Calculated properties

Crystal & Space group & System & observed & Theory & Remark & Result \\
\hline
Ga2 In1 Se4 & P4̄2m & (100)-plane biaxial strain: +2.4%, cell clamped out of plane & - & DFT (r2SCAN) & - & mean nearest-neighbor separation 2.518 Å; minimum first-shell distance around Se 2.480 Å; distance from selenium to the furthest atom in its first coordination sphere 2.738 Å \\
Cu3 La1 O4 & Pm3̄n & at 8 GPa & - & r2SCAN+D3(BJ)-ATM & - & N(E) within ~0.4 eV of EF 0.389 states/eV per atom \\
B3 In1 N4 & Cm & - & - & DFT (r2SCAN) & - & calculated band gap 0.95 eV \\
Ta2SnO6 & C2/c & +2% uniaxial strain along [010] & unstrained Ta2SnO6 (Cc): volume = 12.85 Å³/atom (diffraction) & hybrid DFT (HSE06) & - & volume 13.1 Å³ per atom \\
Pb2Cd2SnSe5 & P-1 & at 1 GPa & - & DFT (r2SCAN) & - & electron band mass 0.31 m_e \\
Co1 Rh2 Sr2 & Immm & - & - & DFT (PBEsol) & - & net magnetization 0.41 μB per atom \\
Mg3RuPd2Sn3 & P-62m & - & - & HSE12s & doubtful & N(E) within ~0.2 eV of EF 0.397 states/eV per atom \\
F11 O5 Sb7 & C2 & - & - & DFT (PBEsol) & doubtful & electron band mass 1.22 m_e \\
Hf5 Ir1 & C2/m & - & - & DFT (PBEsol) & - & compression modulus 127 GPa \\
AgIrRh4Ni2Al8 & Imm2 & - & - & PET-OMat-S (machine-learned potential) & - & softest optical mode frequency at q = 0 (negative if unstable) 91.05 1/cm \\
CoB & P-6m2 & on the lattice of RuB & - & WC & - & net magnetization 0.19 μB per atom \\
Li5RhO4 & C2/m & - & - & TPSS & doubtful: it includes the strain energy of another functional's geometry & formation energy -1.59 eV per atom \\